Computed values

Crystal; Symmetry; Case; Functional; Theoretical band gap [eV]; lab value
BaCu2Se2; P-3m1; (11-20) surface, 10.4 Å film; HISS+SOC; 2.18; bulk BaCu2Se2 (Pnma): band gap = 1.8 eV (powder, 295 K, diffuse reflectance)